Calculated properties

## ordered In0.625Sc0.375N (Cmm2), +0.75% equibiaxial strain in (010)
CHGNet 0.3.0+D3(BJ) (machine-learned potential) results
average volume per atom: 15.3 Å³/atom

## Ti2CrMn (Fm-3m)
DFT-LDA results
bulk modulus K: 198 GPa

## SC16 copper monobromide, at a pressure of 2 GPa
PET-OMAD-S (machine-learned potential) results
frequency of the lowest Γ-point optical mode (negative values denote imaginary frequencies): 42.29 cm-1

## ordered Sn0.5Ge0.5Se0.25Te0.75 (Cm), +1.5% [001] uniaxial strain, lateral dimensions fixed
r2SCAN meta-GGA results
mean nearest-neighbor separation: 2.826 angstrom
minimum first-shell distance around Ge: 2.812 angstrom
distance from Ge to its farthest first-shell neighbor: 3.464 angstrom

## ordered Sc0.6In0.4N (R-3m), ε_[0001] = +1%, uniaxial
DFT (PBEsol) results
average volume per atom: 11.8 Å³/atom

## NiCo3Si8 (C2/m), +1% equibiaxial strain in (001)
DFT (PBEsol) results
distance from Si to its farthest first-shell neighbor: 2.340 angstrom
lattice strain Δd/d0 of the (001) planes: -0.993 %

## ordered Ge0.5Si0.5O2 (Cmmm), ε_[100] = +1.6%, uniaxial
GLLB-SC results
hole eff. mass (directional harmonic avg.): 1.468 m₀

## ordered Ba0.5Sr0.5ZrO3 (Pmm2)
SevenNet-0 (machine-learned potential) results
bulk modulus K: 144 GPa

## 2H-Si0.5Ge0.5
r2SCAN meta-GGA results
average volume per atom: 21.3 Å³/atom

## LaYCr2O6 (R3), +2% uniaxial strain along [0001]
DFT (PBE) results
magnetization M: 0.00 μ_B/atom

## CdSnTe2 (R-3m)
PET-MAD-S 1.6 (machine-learned potential) results
average volume per atom: 30.2 Å³/atom

## PbSiP2 (P3m1)
DFT (PBEsol) results
remark: doubtful: the gap is so narrow that the bands may be inverted
hole eff. mass (directional harmonic avg.): 0.438 m₀

## In2AgKSe4 (I-4), at a pressure of 4 GPa
DFT (PBE) results
crystallographic density Dx: 5.483 g/cm3
mean nearest-neighbor separation: 2.663 angstrom
minimum first-shell distance around K: 3.168 angstrom
distance from K to its farthest first-shell neighbor: 3.168 angstrom
relative volume change: -18.52 %

## Zn2BVO6 (R3)
PET-OMat-S (machine-learned potential) results
bulk modulus K: 128 GPa

## CuAu-ordered GaAs0.5Sb0.5, +2.4% equibiaxial strain in (001)
DFT (PBEsol) results
calculated E_gap: 0.00 eV
lab value: unstrained GaAs0.5Sb0.5 (alloy, F-43m): band gap = 0.81 eV

## ordered GeS0.5Se0.5 (Pm)
HSE06@PBE results
calculated minimum direct band gap: 1.568 eV
lab value: GeS0.5Se0.5 (alloy, Pnma): smallest direct gap = 1.38 eV (polarised absorption and photoreflectance)